DFT results

## Na2LaLuO4 (I-4m2)
PBE results
Hill-averaged shear modulus GH: 45.27 GPa
E_VRH: 117.0 GPa
highest phonon frequency at q = 0 for the cell used in the calculation: 438.1 cm⁻¹
NaLaO₂–NaLuO₂ mixing energy (I41/amd endmembers as reference): 28.07 meV/atom
polycrystalline longitudinal sound velocity: 5.067 km/s
hole eff. mass (directional harmonic avg.): 1.087 m₀

## monoclinic ordered Zn₀.₅Cd₀.₅Te₀.₂₅Se₀.₅S₀.₂₅ (P2, No. 3)
Stillinger-Weber (force field) results
Hill-averaged shear modulus GH: 30.95 GPa
E_VRH: 79.68 GPa
highest phonon frequency at q = 0 for the cell used in the calculation: 402.9 cm⁻¹
Zn₄TeSe₂S–Cd₄TeSe₂S mixing energy (P4̄2m endmembers as reference): 13.29 meV/atom
ν (Hill average): 0.287
polycrystalline longitudinal sound velocity: 4.381 km/s

## zinc-blende SiC
rSCAN results
Hill-averaged shear modulus GH: 205.8 GPa
E_VRH: 474.6 GPa
ΔE_mix vs. Fd3̄m Si and Fd3̄m C: -356.2 meV/atom
ν (Hill average): 0.153
polycrystalline longitudinal sound velocity: 12.45 km/s
polycrystalline transverse sound velocity: 7.973 km/s
experimental value: shear modulus 192 GPa (zinc blende (3C, beta), quoted earlier experiment), Young's modulus 400 GPa (β, ceramic), Poisson's ratio 0.17 (β), longitudinal speed of sound 11.2 km/s (cubic); SiC (phase not stated): transverse speed of sound 7.43 km/s (ultrasonic)

## monoclinic ordered Al₀.₂₅In₀.₅Ga₀.₂₅P (Pm, No. 6)
r²SCAN results
Hill-averaged shear modulus GH: 42.16 GPa
E_VRH: 107.1 GPa
In₃GaP₄–Al₃GaP₄ mixing energy (Pm endmembers as reference): -1.629 meV/atom
ν (Hill average): 0.270
empirical Vickers hardness estimate: 6.367 GPa
polycrystalline longitudinal sound velocity: 5.732 km/s

## rhombohedral CoSnO₃ (R32, No. 155)
rigid-ion Morse (force field) results
Hill-averaged shear modulus GH: 73.81 GPa
E_VRH: 190.8 GPa
elastic tensor component C11: 253.8 GPa
elastic tensor component C12: 106.2 GPa
elastic tensor component C13: 95.50 GPa
elastic tensor component C33: 276.6 GPa

## rhombohedral ordered Na₀.₅Li₀.₅Sr₃IrO₆ (R32, No. 155)
MACE-MPA-0 (machine-learned potential) results
Hill-averaged shear modulus GH: 45.26 GPa
E_VRH: 117.0 GPa
highest phonon frequency at q = 0 for the cell used in the calculation: 603.7 cm⁻¹
LiSr₃IrO₆–NaSr₃IrO₆ mixing energy (R3̄c endmembers as reference): 1.023 meV/atom
ν (Hill average): 0.293
polycrystalline longitudinal sound velocity: 5.086 km/s

## trigonal PbGeCSi (P3m1, No. 156)
MACE-MPA-0 (machine-learned potential) results
Hill-averaged shear modulus GH: 20.27 GPa
E_VRH: 55.15 GPa
elastic tensor component C11: 103.5 GPa
elastic tensor component C12: 47.93 GPa
elastic tensor component C13: 38.93 GPa
elastic tensor component C33: 134.6 GPa

## cubic ordered KBr₀.₇₅Cl₀.₂₅ (Im3̄m, No. 229)
PET-OMat-S (machine-learned potential) results
Hill-averaged shear modulus GH: 7.23 GPa
E_VRH: 18.88 GPa
highest phonon frequency at q = 0 for the cell used in the calculation: 112.8 cm⁻¹
KCl–KBr mixing energy (Pm3̄m endmembers as reference): 5.951 meV/atom
ν (Hill average): 0.305
polycrystalline longitudinal sound velocity: 3.031 km/s